First-principles data

Task: estimate the LDA (VWN)+SOC result for rock-salt GeS (under 2 GPa) (remark: doubtful: the gap is so narrow that the bands may be crossed or inverted).
Answer: calculated min. direct gap 0.093 eV
Experiment gives GeS (Pnma) at ambient pressure a smallest direct gap of 1.6 eV (single crystal, room-temperature absorption).

Q: What does DFT (LDA) give for La2O6RuTi (Fm-3m)?
A: The calculated min. direct gap is 0.955 eV.

Q: What does hybrid DFT (HSE06) give for I6Rb2Sn (Fm-3m) (biaxially strained by +2.4% in the (001) plane)?
A: The calculated min. direct gap is 0.911 eV.

Q: What does GW (G0W0@PBE) give for O4TeZr (Cmmm)?
A: The calculated min. direct gap is 2.381 eV.

Q: What does GW (G0W0@PBE) give for tetragonal HfO2 (under 9 GPa)?
A: The calculated min. direct gap is 6.521 eV.
As measured, HfO2 (phase not stated) at ambient pressure has a smallest direct gap of 5.9 eV.

Q: What does PBE+D3(BJ) give for GeSb4SnTe8 (Cm) (-1.5% biaxial strain parallel to (100), zero out-of-plane strain) (remark: doubtful: the gap is so narrow that the bands may be crossed or inverted)?
A: The calculated min. direct gap is 0.111 eV.

Task: estimate the HSE06@PBE result for BaHfO6SnSr (F-43m) (uniaxially strained by +0.75% along [110]).
Answer: calculated min. direct gap 5.874 eV

Task: estimate the hybrid DFT (HSE06) result for a two-dimensional crystal of Sb2Te3.
Answer: calculated min. direct gap 1.146 eV

Q: What does LDA (VWN) give for LiNbO2 (P6_3/mmc) (biaxially strained by +1% in the (11-20) plane)?
A: The calculated min. direct gap is 1.546 eV.

Q: What does optB86b-vdW give for BiSbTe3 (R3m) (-1.5% uniaxial strain along [11-20]) (remark: doubtful: the gap is so narrow that the bands may be crossed or inverted)?
A: The calculated min. direct gap is 0.064 eV.

Q: What does DFT-PBE give for In8SSeTe6 (Cmm2) (uniaxially strained by +1% along [001]) (remark: doubtful: the gap is so narrow that the bands may be crossed or inverted)?
A: The calculated min. direct gap is 0.075 eV.

Q: What does hybrid DFT (HSE06) give for ordered InCl0.5I0.5 (Amm2) (biaxially strained by +1.2% in the (001) plane)?
A: The calculated min. direct gap is 1.764 eV.

Task: estimate the HSE06@PBE result for ordered Mg0.75Zn0.25O (Pmm2).
Answer: calculated min. direct gap 4.481 eV

Task: estimate the DFT (r2SCAN) result for K2NbO6Ta (P4mm) (biaxially strained by -1% in the (001) plane).
Answer: calculated min. direct gap 2.917 eV

Task: estimate the HSE06@PBE result for Rb2PtC2 (P-3m1).
Answer: calculated min. direct gap 1.852 eV

Q: What does DFT (LDA) give for Cs2YAsSe (P-6m2) (+2% biaxial strain in the (0001) plane) (remark: doubtful: the gap is so narrow that the bands may be crossed or inverted)?
A: The calculated min. direct gap is 0.152 eV.

Task: estimate the hybrid DFT (HSE06) result for CsCuO2 (Cmcm) (biaxially strained by +1.5% in the (001) plane).
Answer: calculated min. direct gap 3.227 eV

Task: estimate the HSE06@PBE result for HfO6Zr2 (C2).
Answer: calculated min. direct gap 6.160 eV

Task: estimate the PBE0@PBE result for stishovite (O2Si).
Answer: calculated min. direct gap 8.258 eV
Measurements on O2Si (P42/mnm) find an optical gap of 8.75 eV (single crystal, 290 K, optical absorption threshold).

Task: estimate the DFT (LDA) result for BN (Fmm2) (+2.4% uniaxial strain along [100]).
Answer: calculated min. direct gap 4.347 eV
In the lab, BN (hexagonal (h-BN), P63/mmc) shows a smallest direct gap of 6.45 eV (film, doped, 300 K, photocurrent excitation spectroscopy).

Task: estimate the PBEsol0 result for K2NaNb3S9 (P3m1).
Answer: calculated min. direct gap 1.992 eV

Q: What does HSE06@PBE give for Li2GeWO6 (R-3)?
A: The calculated min. direct gap is 4.686 eV.

Task: estimate the B3LYP result for ordered Sn0.5Si0.5C (P6_3mc) (uniaxially strained by -1% along [0001]).
Answer: calculated min. direct gap 3.623 eV

Q: What does HSE06@PBE give for ordered Zr0.5Hf0.5O2 (P-4m2) (biaxially strained by -1% in the (001) plane)?
A: The calculated min. direct gap is 6.428 eV.

Q: What does HSE06@PBE give for a two-dimensional crystal of Cl18Pb2SiZn3?
A: The calculated min. direct gap is 2.764 eV.

Q: What does HSE06@PBE give for Ga2AlN3 (Immm) (+1% uniaxial strain along [001])?
A: The calculated min. direct gap is 2.469 eV.
Experiment gives Ga2AlN3 (alloy, P63mc) a band gap of 4.09 eV (film, photoluminescence peak).

Task: estimate the DFT (LDA) result for chalcopyrite CuGaSe2 (I-42d) (biaxially strained by +1.5% in the (001) plane) (remark: doubtful: the gap is so narrow that the bands may be crossed or inverted).
Answer: calculated min. direct gap 0.079 eV
Experiment gives unstrained CuGaSe2 (chalcopyrite, I-42d) a band gap of 1.7 eV (direct).

Task: estimate the PBE0 result for zinc-blende CdS (F-43m) (-0.75% biaxial strain in the (110) plane).
Answer: calculated min. direct gap 2.606 eV
Experimentally, unstrained CdS (sphalerite, F-43m) has a band gap of 2.42 eV (298 K).

Q: What does DFT-PBEsol give for HfO7SnSr3 (I4mm) (biaxially strained by +2.25% in the (001) plane)?
A: The calculated min. direct gap is 3.264 eV.

Task: estimate the PBE+D3(BJ) result for trigonal Se (P3221) (+0.8% uniaxial strain along [11-20]).
Answer: calculated min. direct gap 0.475 eV
Experiment gives unstrained Se (P3221) a smallest direct gap of 1.95 eV (at an unstated temperature).

Task: estimate the PBE0 result for Na2O (Pn-3m) (on the lattice of Ag2O).
Answer: calculated min. direct gap 2.760 eV

Q: What does HSE06@PBE give for HgI4Na2 (I-4) (biaxially strained by +1% in the (001) plane)?
A: The calculated min. direct gap is 3.212 eV.